HgSbP [Cm], -1.6% uniaxial strain along [010] / r²SCAN+D3(BJ) / calculated band gap: 0.00 eV
TaNbAg3 [Cmcm] / GGA-PBEsol / lowest zone-center optical phonon frequency (negative if imaginary): 71.26 cm^-1
Pt2PdSn [P4/mmm] / r²SCAN+SOC / formation energy: -0.42 eV per atom
full-Heusler VRu2Ga / r2SCAN meta-GGA / lattice constant a: 5.973 Å / density: 10.06 g/cm3 / ⟨d_NN⟩: 2.587 Å; vs experiment: a = 5.989 Å
Li5Pd [P-62m], on the lattice of Mg5Pd / GGA-PBEsol / density of states within about 0.2 eV of the Fermi energy: 0.361 states/eV per atom
CaTi2Ir3 [P4/mmm] / MS1 / density of states within about 0.2 eV of the Fermi energy: 0.492 states/eV per atom
CdZn2SeTe2 [P2], under uniaxial strain of +2.4% in the [010] direction / DFT-LDA (remark: doubtful: the gap is so narrow that the bands may be crossed or inverted) / calculated band gap: 0.12 eV
YOs [P63/mmc] / r2SCAN meta-GGA / density: 9.874 g/cm3 / ⟨d_NN⟩: 2.701 Å / lattice constant a: 4.743 Å / c: 4.820 Å / ⟨d_NN⟩ (Os site, 2-fold coordination): 2.410 Å
Pt3TeS5 [Cm] / r²SCAN+D3(BJ) / calculated band gap: 0.00 eV
Y2HfTi3Ir4 [C222] / GGA-PBEsol / longitudinal wave velocity of the polycrystalline aggregate: 4.320 km s⁻¹ / polycrystalline transverse sound velocity: 1.821 km s⁻¹ / θ_D from elastic constants: 228.2 K
high-temperature hexagonal BaAl2O4, under uniaxial strain of -1.5% in the [1-100] direction / rigid-ion Morse (force field) / cell volume per atom: 14.7 Å³/atom; vs experiment: unstrained BaAl2O4 (P6322): volume = 14.88 Å³/atom (diffraction)
ordered Rb0.8K0.2H [R-3m] / HSE06 hybrid DFT / calculated band gap: 3.98 eV
RuCu2Ti [F-43m] / r2SCAN meta-GGA / cell volume per atom: 13.2 Å³/atom
L12 Mn3Ge [Pm-3m], +1.2% uniaxial strain along [001] / HSE06 hybrid DFT (remark: doubtful; without LO-TO splitting) / highest phonon wavenumber at q = 0 (without LO–TO splitting): 225 cm^-1
TaNbAu3 [Cmcm] / r2SCAN meta-GGA / density of states within about 0.4 eV of the Fermi energy: 0.643 states/eV per atom / maximum zone-centre phonon frequency ω_max of the modelled cell: 194.0 cm^-1 / E_mix (ref. Nb2Au3 and Ta2Au3, both I4/mmm): -1.765 meV/atom
Cs2HgGeS4 [C2] / r2SCAN meta-GGA / static dielectric constant κ: 9.5
Ta2CrMn2Fe [C2/m] / BLYP / magnetization M: 0.53 Bohr magnetons per atom
Zn4SSe2Te [Amm2] / r2SCAN meta-GGA / cell volume per atom: 23.3 Å³/atom
corundum-type V2O3, uniaxially strained by +2.4% along [0001], zero transverse strain / r²SCAN+rVV10 / magnetization M: 0.80 Bohr magnetons per atom
Na3TaSSe3 [R3m] / GGA-PBEsol / electron band mass: 2.13 m₀
Mn2AlB2 MAB phase [Cmmm] / PET-OMat-S (machine-learned potential) (remark: without LO-TO splitting) / highest phonon wavenumber at q = 0 (without LO–TO splitting): 898 cm^-1
CuAu [P-3m1] / GGA-PBEsol / density of states within about 0.2 eV of the Fermi energy: 0.314 states/eV per atom / average Fermi velocity: 10.61 10⁵ m/s / unscreened plasma energy averaged over polarisation directions: 8.156 eV / in-plane Drude plasma frequency: 8.542 eV / bare c-axis plasma frequency ω_p,c: 7.323 eV / product of resistivity and electron mean free path, averaged over directions: 8.096 10⁻¹⁶ Ω m²
HfIr2Si2 [I4/mmm] / GGA-PBEsol / bulk modulus B_0: 233 GPa
LuInB2O6 [R-3] / PET-OMAD-S (machine-learned potential) / bulk modulus B_0: 136 GPa
fluorite-type CoSi2 [Fm-3m] / HISS / cell volume per atom: 12.2 Å³/atom; vs experiment: volume = 12.87 Å³/atom (diffraction)
ordered Mg0.75Cd0.25O [Cmmm] / r2SCAN meta-GGA / lowest zone-center optical phonon frequency (negative if imaginary): 157.4 cm^-1 / average κ_L at 300 K: 8.639 W/(m K) / Tr(κ_L)/3 at 300 K with zero isotopic mass variance: 8.871 W/(m K)
CsNaAsH [P3m1] / DFT-LDA / calculated smallest valence-to-conduction band gap at the same k-point: 1.189 eV
SrCa3Sn2O8 [Pm] / r2SCAN meta-GGA (remark: doubtful) / orientationally averaged effective hole mass (harmonic average): 2.516 m₀
ordered YTe0.5S0.5 [R3m] / r2SCAN meta-GGA / lowest zone-center optical phonon frequency (negative if imaginary): 123.4 cm^-1
AlInSi2S6 [Cm] / PBEsol+D3(BJ) (remark: doubtful: it includes the strain energy of another functional's geometry) / E_mix (ref. InSiS3 and AlSiS3, both C2/m): -15.87 meV/atom
Be2PN3 [Cmc21] / optB86b-vdW (remark: doubtful: it includes the strain energy of another functional's geometry) / formation energy: -1.18 eV per atom
Ta3Co4Rh [Cmmm] / GGA-PBEsol / density of states within about 0.4 eV of the Fermi energy: 0.968 states/eV per atom / Voigt–Reuss–Hill shear modulus: 60.38 GPa / Hill Young's modulus E_H: 168.1 GPa / maximum zone-centre phonon frequency ω_max of the modelled cell: 263.5 cm^-1 / Hill-averaged Poisson ratio: 0.392 / longitudinal wave velocity of the polycrystalline aggregate: 4.950 km s⁻¹